## ZnSb2O6 (space group P42/mnm)
DFT-PBE results
calculated energy band gap: 0.54 eV
measured: optical gap = 3.38 eV (the weak onset of a forbidden direct transition, at an unstated temperature, from a Tauc plot, on a single crystal)